Computed values

rVV10 gives ZrAuBr6 (space group P-1, #2) an atomic volume of 29.9 Å3/atom.

BEEF-vdW gives SiC (space group P-6m2) an atomic volume of 14.9 Å3/atom. As measured, SiC (24-layer polytype, R3m) has a volume of 10.37 Å³/atom (diffraction).

optB88-vdW gives ScLiSSe (space group R3m, #160) an atomic volume of 21.2 Å3/atom.

PBEsol predicts that Co4Si (space group I4/m) (-1.5% uniaxial strain along [001]) has an atomic volume of 10.2 Å3/atom.

HSE06 gives Sr3OS2 (space group P-3m1, #164) an atomic volume of 23.8 Å3/atom.

SOGGA predicts that BaLaTe2 (space group R-3m, #166) (+1% biaxial strain in the (0001) plane) has an atomic volume of 36.2 Å3/atom.

HSE06 predicts that SnGe2Si (space group Pmm2) has an atomic volume of 25.0 Å3/atom.

r2SCAN predicts that MgLuAlO4 (space group Imma, #74) has an atomic volume of 11.5 Å3/atom.

SevenNet-l3i5 (machine-learned potential) predicts that BeMg3Se2Te2 (space group Pmm2, #25) has an atomic volume of 27.8 Å3/atom.

r2SCAN gives ordered TiSi0.5Ge1.5 (space group Amm2, #38) an atomic volume of 15.6 Å3/atom.

MACE-MPA-0 (machine-learned potential) predicts that PtNi2Al (space group I-4m2, #119) has an atomic volume of 12.6 Å3/atom.

r2SCAN predicts that Fe2Ni3Pd (space group P4/mmm, #123) has an atomic volume of 11.8 Å3/atom.

r2SCAN predicts that GaAlAsSb (space group Pmm2) (-0.8% biaxial strain in the (001) plane) has an atomic volume of 25.7 Å3/atom.

PET-OMAD-S (machine-learned potential) predicts that Mg3ZnS2Se2 (space group C2, #5) has an atomic volume of 23.4 Å3/atom.

PBEsol predicts that NbCoMo4 (space group Cmm2, #35) (+1.6% biaxial strain in the (001) plane) has an atomic volume of 15.0 Å3/atom.

optPBE-vdW gives LaYPd2 (space group Pm) an atomic volume of 24.3 Å3/atom.